DFT results

| Formula | Symmetry | System | Method | Remark | Calculated smallest direct gap [eV] | lab value |
|---|---|---|---|---|---|---|
| Ca4SiGe | P4/mmm | (101) surface, 4.1 Å film | PBE0@PBE | - | 1.727 | - |
| rutile GeO2(100) slab | - | film 11.1 angstroms in thickness | rSCAN | - | 2.688 | bulk GeO2 (rutile, P42/mnm): band gap = 4.68 eV (10 K, optical absorption) |
| ZnO | - | (10-10) film, about 14 Å thick, with Cd for the outermost Zn | HSE06@PBE | - | 2.019 | - |
| GaAl2Sb3(010) slab | Imm2, No. 44 | film 13.0 angstroms in thickness | PBEsol | - | 1.052 | - |
| YLuN2(110) slab | P4/mmm, No. 123 | film 7.1 angstroms in thickness | HSE06 | - | 1.228 | - |
| Mg2Zn2S3Se | P3m1 | (11-20) surface, 7.9 Å film | PBEsol | - | 2.588 | - |
| ordered Mg0.6Zn0.4O | C2/m, No. 12 | - | LDA | - | 3.110 | - |
| antifluorite Mg2Si(111) slab | - | film 7.3 angstroms in thickness | HSE06@PBE | - | 1.781 | bulk Mg2Si (antifluorite, Fm-3m): smallest direct gap = 2.27 eV (E0 transition at k = 0, tentative assignment, electroreflectance) |
| α-Ge(111) slab | - | H-capped slab of thickness 16.4 Å | PBE | - | 0.390 | - |
| ordered Hf0.5Ti0.5O2 | Pc, No. 7 | - | HSE06 | - | 5.116 | - |
| YAgTe2(100) slab | P-42_1m, No. 113 | film 6.9 angstroms in thickness | HSE06@PBE | - | 2.077 | - |
| ordered Al0.5Ga0.5As(010) slab | Cm, No. 8 | film 17.9 angstroms in thickness | HSE06@PBE | - | 2.091 | - |
| YNbO4(010) slab | Imm2, No. 44 | film 9.9 angstroms in thickness | HSE06@PBE | - | 5.201 | bulk YNbO4 (C2/c): band gap = 4.4 eV (transmittance) |
| baddeleyite-type HfO2(010) slab | - | film 7.7 angstroms in thickness | PBEsol | - | 2.022 | bulk HfO2 (monoclinic, P21/c): smallest direct gap = 5.61 eV (powder, 300 K, diffuse reflectance) |
| CaFCl | P3m1, No. 156 | nanosheet, layer count 1 | HSE06@PBE | - | 5.498 | - |
| ZrSnS4 | P2/m, No. 10 | - | HSE06 | - | 1.312 | - |
| CuPt-ordered InGaP2 | R3m | (11-20) surface, 6.0 Å film | HSE06@PBE | - | 1.376 | bulk InGaP2 (CuPt-ordered, R3m): band gap = 1.8 eV (298 K, approximate, spontaneously ordered sample) |
| ZnCl2 | R-3m, No. 166 | nanosheet, 3L | HSE06@PBE | - | 5.796 | - |
| zinc-blende GaN(110) slab | F-43m, No. 216 | film 4.8 angstroms in thickness | PBE0@PBE | - | 3.357 | bulk GaN (cubic, F-43m): band gap = 3.3 eV |
| ordered InTe0.5S0.5 | Pmn2_1, No. 31 | - | HSE06 | - | 1.675 | - |
| γ-Y2Si2O7(010) slab | P2_1/c, No. 14 | film 16.2 angstroms in thickness | HSE06@PBE | - | 5.902 | - |
| ScInN2 | P4/mmm | (110) surface, 6.9 Å film | r2SCAN+SOC | doubtful: the gap is so narrow that the bands may be crossed or inverted | 0.642 | - |
| Li5NCl2(11-20) slab | R-3m, No. 166 | film 9.0 angstroms in thickness | HSE06 | - | 2.546 | - |
| YScO3 | Pnma | - | PBE | - | 4.492 | - |